Within rigid-ion Morse (force field), Ge3SiO8 [R-3, #148] (-0.8% uniaxial strain along [1-100]) is found to have a strain energy per atom of 0.573 meV per atom and a uniaxial stress (tension positive) of -2.760 GPa.

V3GeTe5Se [Fmm2, #42] was studied in DFT-r2SCAN (remark: doubtful: the k-points may have missed a band edge, or a crossing of bands), where its calculated bandgap equals 0.42 eV.

SrNi2Sb2 [P-4m2] was studied in r2SCAN+rVV10, where its calculated bandgap equals 0.00 eV.

Within DFT-PBEsol, YTaO4 [P-4m2] is found to have a calculated bandgap of 2.36 eV. Experimentally, YTaO4 (phase not stated) has an optical gap of 5.1 eV (undoped, absorption and luminescence spectra).

CsCl-type LaAg was studied in DFT-r2SCAN, where its cell volume per atom equals 27.8 Å³ per atom. Experiment gives it a volume of 26.58 Å³/atom (diffraction).

LiMn11O17 [R3m, #160] was studied in PBE+U, where its cell volume per atom equals 13.5 Å³ per atom.

Within PET-OMat-S (machine-learned potential), CoAl3 [P4/mmm, #123] (+0.8% biaxial strain in the (001) plane) (remark: without LO-TO splitting) is found to have a highest-frequency Γ mode without LO–TO splitting of 289 cm⁻¹.

Within PET-OMAD-S+D3(BJ) (machine-learned potential), In4Se3S [P-6m2, #187] is found to have a cell volume per atom of 26.8 Å³ per atom.

Ba2YTaF12 [C222] (+1% uniaxial strain along [010]) was studied in GLLB-SC, where its calculated direct band gap equals 8.261 eV.

tetragonal PbTiO3 (+2.4% biaxial strain in the (100) plane) was studied in revPBE, where its cell volume per atom equals 14.8 Å³ per atom. In the lab, unstrained PbTiO3 (P4mm) shows a volume of 12.63 Å³/atom (diffraction).

HgZn2S2Se [Imm2, #44] was studied in Stillinger-Weber (force field) (remark: without LO-TO splitting), where its highest-frequency Γ mode without LO–TO splitting equals 446 cm⁻¹.

Within PET-OMAD-S (machine-learned potential), Co4HfZrSi4 [C2/m, #12] (+0.75% biaxial strain in the (100) plane) is found to have a cell volume per atom of 13.2 Å³ per atom.

willemite-II Si3N4 [I-43d] (-1% uniaxial strain along [001]) was studied in GFN1-xTB (tight binding), where its cell volume per atom equals 10.4 Å³ per atom. In experiments on unstrained Si3N4 (P63/m), the volume is 10.40 Å³/atom (295 K, diffraction).

Er2CH2 [I-4m2, #119] was studied in PET-OMat-S (machine-learned potential), where its cell volume per atom equals 21.0 Å³ per atom.

Cd3Ag2Cu7 [P-4m2, #115] was studied in PET-OMat-S (machine-learned potential), where its ΔH_f equals 0.07 eV/atom.

Tl2CO [P3m1, #156] was studied in SevenNet-l3i5 (machine-learned potential), where its ΔH_f equals 0.54 eV/atom.

KBaCrO3 [Cmce, #64] was studied in PBE+U, where its largest single-site spin moment (m_max) equals 2.970 μ_B.

Within PET-MAD-S 1.6 (machine-learned potential), Al3As2Sb [P3m1, #156] (+1.5% uniaxial strain along [0001]) is found to have a min. optical phonon freq. at Γ (imag. as negative) of 57.18 cm⁻¹.

GeSi2O6 [C2, #5] (+1% biaxial strain in the (001) plane) was studied in DFT-PBEsol, where its conduction-band effective mass equals 0.52 m_0.

In3PAsSb [Cm, #8] was studied in DFT-PBEsol, where its ΔH_f equals -0.14 eV/atom.

Li2BiNbO6 [Amm2] (+3% uniaxial strain along [010], other dimensions held) was studied in LAK (remark: doubtful), where its conduction-band effective mass equals 0.67 m_0.

Within DFT-PBEsol, LaAl2 [Fd-3m, #227] (on the lattice of CaAl2) (remark: without LO-TO splitting) is found to have a highest-frequency Γ mode without LO–TO splitting of 354 cm⁻¹.

Within DFT (LDA), In2SbP [P4mm, #99] (remark: doubtful) is found to have a DOS near E_F (about ±0.2 eV) of 0.197 states/eV per atom.

Tl2BiSbS4 [C2/m, #12] was studied in PET-OMAD-S (machine-learned potential) (remark: without LO-TO splitting), where its highest-frequency Γ mode without LO–TO splitting equals 238 cm⁻¹.